Mo5SiB2 (I4/mcm): theory against experiment

Debye temperature
- calculated, DFT-r2SCAN: 600 K
- lab: 515 K (polycrystal, calorimetric, relaxation calorimetry)

C11
- calculated, DFT-r2SCAN: 501 GPa
- lab: 480 GPa (single crystal)

Bulk modulus
- calculated, DFT-PBE: 270 GPa
- calculated, DFT-r2SCAN: 285 GPa
- lab: 277 GPa (single crystal, isotropic average of single-crystal elastic constants)

Volume
- calculated, PET-MAD-S 1.6 (machine-learned potential): 12.62 Å³/atom
- calculated, PET-OMAD-S (machine-learned potential): 12.39 Å³/atom
- calculated, DFT-PBEsol: 12.39 Å³/atom
- calculated, DFT-r2SCAN: 12.57 Å³/atom
- calculated, DFT-PBE: 12.7 Å³/atom
- calculated, r²SCAN+rVV10: 12.5 Å³/atom
- calculated, DFT (LDA): 12.18 Å³/atom
- calculated, PET-OMat-S (machine-learned potential): 12.69 Å³/atom
- calculated, MACE-MPA-0 (machine-learned potential): 12.58 Å³/atom
- calculated, SevenNet-l3i5 (machine-learned potential): 12.77 Å³/atom
- lab: 12.46 Å³/atom (diffraction)
- lab: 12.47 Å³/atom (diffraction)

C33
- calculated, DFT-r2SCAN: 422 GPa
- lab: 415 GPa (single crystal)

C44
- calculated, DFT-r2SCAN: 176 GPa
- lab: 174 GPa (single crystal)